Computed values

| Compound | Symmetry | Case | expt. | Functional | Remark | Result |
|---|---|---|---|---|---|---|
| ordered Ba0.5Sr0.5ZrO3 | Amm2 | +1.2% axial strain in the [001] direction | - | DFT (PBEsol) | - | average electron effective mass 0.53 m_0 |
| aluminum chloride (AlCl3) | - | nanosheet | - | r2SCAN meta-GGA | - | EA 2.03 eV |
| Mn5Co3 | Im-3m | - | - | r2SCAN+rVV10 | doubtful: it includes the strain energy of another functional's geometry | E_f 0.07 eV per atom |
| Cs2CdSe2O6 | R-3m | - | - | MS2 | doubtful | directional harmonic mean hole mass ⟨1/mh*⟩⁻¹ 1.997 m_0 |
| Ge5Se2Te3 | R-3m | at 2 GPa | - | TPSS | - | volume 24.3 Å3/atom |
| SnPSe3 | C2/m | - | - | WC | doubtful: it includes the strain energy of another functional's geometry | E_f -0.22 eV per atom |
| WReO6 | P4/mmm | - | - | DFT (PBEsol) | - | crystallographic density Dx 7.123 g cm⁻³; ⟨dNN⟩ 1.884 Å; cell length a 5.357 Å; c lattice constant 3.786 Å; mean bond length between the Re site and its 6 nearest neighbours 1.883 Å |
| WReSeTe3 | Pm | - | - | RPBE | doubtful: it includes the strain energy of another functional's geometry | E_f -0.03 eV per atom |
| Mn2PtPd | P4/mmm | - | ordered moment 4.093 μB (L1_0 (CuAu-I type), Pt/Pd disordered, for Mn, 296 K, neutron powder diffraction) | r2SCAN meta-GGA | not the ground state | electronic density of states near the Fermi level (within about 0.2 eV) 0.449 states/eV per atom; average Fermi velocity 6.909 10⁵ m/s; spin polarisation in the vicinity of the Fermi level -32.10 %; maximum local spin moment 4.137 Bohr magnetons |
| antiperovskite Sc3BPb | - | [110], [001] shear strain component = +4.5% | - | WC | - | electronic density of states near the Fermi level (within about 0.2 eV) 0.280 states/eV per atom |
| Fe3Co2 | Fmmm | +2.25% biaxial strain in the (001) plane | - | DFT (PBEsol) | - | volume 11.2 Å3/atom |
| Ba2MgCl4I2 | I4/mmm | at 1.5 GPa | - | HSE06@PBE | - | calculated smallest direct gap 4.694 eV |
| InAlPAs | P3m1 | +1% biaxial strain in the (0001) plane | - | DFT-LDA | - | lowest Γ-point phonon frequency excluding acoustic modes (imaginary reported as negative) 59.55 cm^-1 |
| Cu3Co3Ni4 | P4mm | - | - | DFT-LDA | - | net magnetization 0.65 Bohr magnetons per atom |
| InB4N5 | R3m | - | - | r2SCAN meta-GGA | - | electronic density of states near the Fermi level (within about 0.2 eV) 0.189 states/eV per atom |
| GaAl2N3 | P3m1 | - | - | PET-OMat-S (machine-learned potential) | - | volume 11.0 Å3/atom |